Calculated properties

When pyrochlore O₇Ti₂Yb₂ is calculated with vdW-DF2, the net spin moment is 0.18 μB per atom. When monoclinic O₂Zr (P2₁/c) is calculated with r2SCANh, the enthalpy of formation is -3.78 eV/atom. Experiment gives it a formation enthalpy of -1080 kJ/mol, or -3.73 eV/atom (monoclinic, 298 K). We ran B3LYP on zinc-blende SeZn and found that its shear modulus of a randomly oriented polycrystal is 29.3 GPa, its effective isotropic Young modulus Y is 74.9 GPa, its ν (polycrystalline) is 0.277, its single-crystal elastic constant C11 is 81.1 GPa, its single-crystal elastic constant C12 is 43.3 GPa and its single-crystal elastic constant C13 is 43.3 GPa. Experiment gives it a shear modulus of 28.5 GPa (polycrystal), a Young's modulus of 75.4 GPa (polycrystal, ultrasonic pulse-echo overlap), a Poisson's ratio of 0.28 (sphalerite, CVD material), a C11 of 88.3 GPa (average of literature data) and a C12 of 48.8 GPa (cubic ZnS structure). When rock-salt RbI (Fm-3m) is calculated with BLYP, the clamped-ion dielectric permittivity ε(∞) is 2.59. In the lab, it shows an electronic permittivity of 2.61 (rock salt). When NaCl-type BaSe is calculated with HSE06, the enthalpy of formation is -2.29 eV/atom. As measured, it has a formation enthalpy of -378.7 kJ/mol, or -1.962 eV/atom (powder, 298.15 K, aqueous solution calorimetry). When Ga₄GePb₄S₁₂ (P4̄2₁c) is calculated with vdW-DF2, the mean atomic volume is 26.6 Å3/atom. Experiment gives Ga4GePb4S12 (P-421c) a volume of 23.43 Å³/atom (293 K, diffraction). When Cs2HgSe2 (Pbam) (on the r2SCAN+rVV10 structure) is calculated with QSGW, the calculated electronic band gap is 4.40 eV. Experimentally, it has an optical gap of 3.0 eV (at an unstated temperature, by diffuse reflectance, on a powder). We ran G₀W₀@r2SCAN, plus r2SCAN's shift by spin-orbit coupling on γ-Ge₃N₄ (Fd3̄m) (structure from r2SCAN relaxation) and found that its calculated electronic band gap is 3.57 eV.